{"compound": "SiO2", "space_group": "Cc", "method": "Tersoff (force field)", "cell volume per atom [Å^3/atom]": 15.8, "expt.": "volume 14.74 Å³/atom (diffraction)"}
{"compound": "Ca₃NP", "space_group": "No. 221", "method": "MACE-MPA-0 (machine-learned potential)", "cell volume per atom [Å^3/atom]": 21.3, "expt.": "volume 21.16 Å³/atom (diffraction)"}
{"compound": "Ga₂AlP₃", "space_group": "No. 9", "method": "GGA-PBEsol", "cell volume per atom [Å^3/atom]": 20.2}
{"compound": "ZrHfTi₂O₈", "space_group": "No. 6", "method": "DFT-LDA", "cell volume per atom [Å^3/atom]": 18.3}
{"compound": "Cd₃HgTe₄", "space_group": "No. 221", "method": "PET-OMat-S (machine-learned potential)", "cell volume per atom [Å^3/atom]": 28.9}
{"compound": "Y₃ScCu₄", "space_group": "No. 229", "method": "GGA-PBE", "cell volume per atom [Å^3/atom]": 20.2}
{"compound": "Al₂SbP", "space_group": "No. 115", "method": "SevenNet-0 (machine-learned potential)", "cell volume per atom [Å^3/atom]": 24.8}
{"compound": "KNaBi₈O₁₂I₂", "space_group": "No. 71", "method": "GGA-PBEsol", "cell volume per atom [Å^3/atom]": 25.0}
{"compound": "CoNiGeSi", "space_group": "No. 26", "method": "SevenNet-0 (machine-learned potential)", "cell volume per atom [Å^3/atom]": 12.7}
{"compound": "lithium metagermanate (Li₂GeO₃)", "space_group": "No. 36", "method": "r2SCAN meta-GGA", "cell volume per atom [Å^3/atom]": 10.6, "expt.": "volume 10.66 Å³/atom (diffraction)"}
{"compound": "Nb2CN", "space_group": "P4/mmm", "method": "PET-OMAD-S (machine-learned potential)", "cell volume per atom [Å^3/atom]": 10.8}
{"compound": "ScAl3N4", "space_group": "Pm-3m", "method": "r2SCAN meta-GGA", "cell volume per atom [Å^3/atom]": 9.2}